Simulation summary

La2CoNiTe6 in R-3 | MACE-MPA-0 (machine-learned potential) | shear modulus (Hill average): 18.39 GPa | Young's modulus (Hill average): 50.26 GPa | elastic constant C11: 100.9 GPa | elastic constant C12: 60.43 GPa | elastic constant C13: 46.18 GPa | elastic constant C33: 72.27 GPa
monoclinic ordered Hf0.5Zr0.5O2 in P21/m, [100]–[010] shear strain: +2.25% | PBE | computed band gap: 4.2 eV
orthorhombic perovskite barium metaplumbate, relaxed from Imma | MACE-MPA-0 (machine-learned potential) | formation energy: -1.8 eV per atom
rock-salt barium telluride, -2.4% uniaxial strain parallel to [001] | r2SCAN | energy relative to the unstrained cell: 6.336 meV/atom | uniaxial stress, positive in tension: -1.986 GPa
hexagonal LuAlO3 (LuAP) in P63/mmc | PBE | computed band gap: 3.5 eV
tetragonal tantalum tungsten telluride TaWTe8 in P422, -1.5% [001] uniaxial strain, lateral dimensions fixed | PBE | density of states within about 0.2 eV of the Fermi level: 0.404 states/eV per atom | energy relative to the unstrained cell: 2.294 meV/atom | uniaxial stress, positive in tension: -1.420 GPa
rhombohedral strontium bismuth tantalum oxide Sr2BiTaO6 in R-3, +2% equibiaxial strain in (0001) | PET-OMAD-S+D3(BJ) (machine-learned potential) | energy relative to the unstrained cell: 10.37 meV/atom | mean in-plane stress, positive in tension: 5.681 GPa
Ga2Ge2S5, freestanding sheet, in the unit cell of Sc2Ge2S5 | vdW-DF | electron affinity: 5.5 eV
SnSiO4 in Cc | HSE06@PBE | computed band gap: 4.5 eV
h-BN-type magnesium oxide | LDA | volume: 11 Å³ per atom [measured: MgO (Fm-3m): volume 9.34 Å³/atom (diffraction)]
tetragonal lutetium lead tantalum oxide LuPb2TaO6 in P4/mmm | AM05 (remark: doubtful) | mean electron effective mass: 0.46 electron masses
tetragonal intermetallic Y2CoAl8 in P4/mmm, at 15 GPa | rSCAN | volume: 16 Å³ per atom